tin oxide (Sn2O) in P-3m1 / GGA-PBE / average volume per atom 19.9 A^3/atom
intermetallic TiVMnCu in P4mm / GGA-PBEsol / average volume per atom 12.6 A^3/atom
magnesium cadmium cobalt oxide (MgCd2CoO4) in Cm, -1.5% [001] uniaxial strain / GGA-PBEsol / average volume per atom 13.7 A^3/atom
Ge5Si in P-3m1, -2% equibiaxial strain in (0001) / PET-OMAD-S (machine-learned potential) / average volume per atom 21.5 A^3/atom
intermetallic Ag3CuIn8 in C222 / r²SCAN / average volume per atom 21.7 A^3/atom
HNiO2 in Cmcm / PET-OMat-S (machine-learned potential) / average volume per atom 8.3 A^3/atom
cubic perovskite BaNbO3 in Pm-3m, -2% biaxial strain in the (001) plane / GGA-PBE / average volume per atom 13.7 A^3/atom; vs experiment: unstrained BaNbO3 (Pm-3m): volume 13.18 Å³/atom (diffraction)
zirconium vanadium carbide (ZrVC2) in P4/mmm / PET-OMat-S (machine-learned potential) / average volume per atom 11.1 A^3/atom
intermetallic Fe2Co3Ni3 in P-4m2, -2% equibiaxial strain in (001) / GGA-PBE / average volume per atom 10.9 A^3/atom
dhcp Al / PBEsol+D3(BJ) / average volume per atom 15.7 A^3/atom; vs experiment: Al (Fm-3m): volume 16.60 Å³/atom (diffraction)
sodium copper gallium oxide (NaCuGa2O4) in P-6m2 / MACE-MPA-0 (machine-learned potential) / average volume per atom 12.0 A^3/atom
W3MoSe2Te6 in Pm, -1.5% equibiaxial strain in (001) / rev-vdW-DF2 / average volume per atom 24.2 A^3/atom